{"formula": "ScHfTaO6", "sg": "P4_2nm", "case": "V_Ta[0], 36-atom cell, from the pure elements", "xc": "optB88-vdW", "remark": "doubtful: it includes the strain energy of another functional's geometry", "formation energy [eV]": 18.13}
{"formula": "YCo2BGe", "sg": "I4mm", "xc": "MACE-MPA-0 (machine-learned potential)", "shear modulus (Hill average) [GPa]": 71.07, "Young's modulus (Hill average) [GPa]": 177.5, "elastic constant C11 [GPa]": 216.0, "elastic constant C12 [GPa]": 61.01, "elastic constant C13 [GPa]": 87.54, "elastic constant C33 [GPa]": 159.4}
{"formula": "Ti2GeN", "sg": "R-3m", "case": "(11-20) surface, 4.5 Å film", "xc": "r2SCAN", "density of states within about 0.2 eV of the Fermi level [states/eV per atom]": 0.705}
{"formula": "Cs2LiCrI6", "sg": "P-3m1", "case": "I_i[0], 30-atom cell", "xc": "r2SCAN", "largest shift of a host atom [Å]": 2.192}
{"formula": "Y2CuSe", "sg": "Cmcm", "case": "(100) slab, 7.7 Å film", "xc": "r2SCAN", "work function [eV]": 2.83}
{"formula": "Hf2Pt3S7Se3", "sg": "Cm", "case": "2D form, 1 layer", "xc": "rVV10", "formation energy [eV per atom]": -0.72}
{"formula": "Cu2SiTe3", "sg": "Cc", "case": "(010) slab, 18.7 Å film", "xc": "HISS", "electron affinity [eV]": 5.08}
{"formula": "MgYbGa4", "sg": "P-6m2", "xc": "r2SCAN+SOC", "remark": "doubtful", "density of states within about 0.4 eV of the Fermi level [states/eV per atom]": 1.383}
{"formula": "GdGa2", "sg": "P6/mmm", "case": "(11-20) slab, 8.4 Å film", "xc": "r2SCAN", "calculated band gap [eV]": 0.00}
{"formula": "TaW2Mo8", "sg": "C2/m", "case": "(110) surface, 4.1 Å film", "xc": "EV93", "density of states within about 0.2 eV of the Fermi level [states/eV per atom]": 0.937}
{"formula": "YNi4Sn6", "sg": "I-42m", "case": "(001) surface, 4.6 Å film", "xc": "r2SCAN", "work function [eV]": 4.42}
{"formula": "TiRu6Al5", "sg": "Cmmm", "case": "(010) slab, 6.3 Å film", "xc": "r2SCAN", "mean distance to the nearest neighbour [Å]": 2.565, "distance between the film's outermost nuclei [Å]": 4.193, "shortest distance between two atoms [Å]": 2.547}
{"formula": "Rh6BSn4", "sg": "P63/mmc", "case": "P substituting for B, 1 in 4", "xc": "PBEsol", "density of states within about 0.4 eV of the Fermi level [states/eV per atom]": 0.301}
{"formula": "NiAg2Cu4", "sg": "R3m", "case": "(11-20) slab, 5.3 Å film", "xc": "r2SCAN", "mean distance to the nearest neighbour [Å]": 2.463, "distance between the film's outermost nuclei [Å]": 4.511, "shortest distance between two atoms [Å]": 2.315}
{"formula": "CsMnVCl6", "sg": "P312", "xc": "MACE-MPA-0 (machine-learned potential)", "shear modulus (Hill average) [GPa]": 6.88, "Young's modulus (Hill average) [GPa]": 18.14, "elastic constant C11 [GPa]": 37.69, "elastic constant C12 [GPa]": 17.16, "elastic constant C13 [GPa]": 7.61, "elastic constant C33 [GPa]": 20.11}
{"formula": "MgMnAu2", "sg": "P4/mmm", "case": "(110) slab, 4.5 Å film", "xc": "MACE-MPA-0 (machine-learned potential)", "surface energy [J/m²]": 0.79}
{"formula": "LiBa2AlS4", "sg": "P2_1/m", "case": "(100) slab, 13.7 Å film", "xc": "r2SCAN+D4", "surface energy [J/m²]": 0.73}
{"formula": "L12 Fe3Ge", "xc": "AM05", "density of states within about 0.4 eV of the Fermi level [states/eV per atom]": 0.943, "spin polarisation near the Fermi level [%]": -56.15, "largest spin moment on one atom [μB]": 2.143, "experiment": "ordered moment = 2.2 μB (for Fe, magnetization and Mossbauer spectroscopy)"}
{"formula": "Zr2RuOsFe2Sn2", "sg": "P-42m", "xc": "PET-OMat-S (machine-learned potential)", "shear modulus (Hill average) [GPa]": 92.91, "Young's modulus (Hill average) [GPa]": 236.4, "highest zone-centre vibration of the computed cell [cm⁻¹]": 256.8, "energy of mixing from ZrRuFeSn and ZrOsFeSn in the P-43m structure [meV/atom]": -1.056, "Poisson's ratio (Hill average)": 0.272, "longitudinal speed of sound in a polycrystal [km/s]": 5.308}
{"formula": "Fe3GaSn2", "sg": "P6/mmm", "case": "neutral Fe vacancy, 36-atom cell", "xc": "PBEsol", "remark": "doubtful: the moment doesn't fit the electron count, so bands are partly filled on this k-mesh", "net spin moment of the cell [μB]": 1.403, "largest spin moment on one atom [μB]": 2.123}
{"formula": "ordered Sn0.5Ge0.5Se2", "case": "2D form", "xc": "HSE06", "calculated widest gap near the Fermi level [eV]": 1.016, "calculated gap between filled and empty levels [eV]": 1.016}
{"formula": "AlB2", "sg": "P6/mmm", "case": "(11-20) surface, 7.5 Å film", "xc": "HSE06", "work function [eV]": 4.98}
{"formula": "CaGa2O4", "sg": "Fd-3m", "xc": "vdW-DF-cx", "calculated widest gap near the Fermi level [eV]": 2.896, "calculated gap between filled and empty levels [eV]": 2.896}
{"formula": "RbPtO6I", "sg": "P312", "case": "(11-20) surface, 7.8 Å film", "xc": "TM", "electron affinity [eV]": 4.95}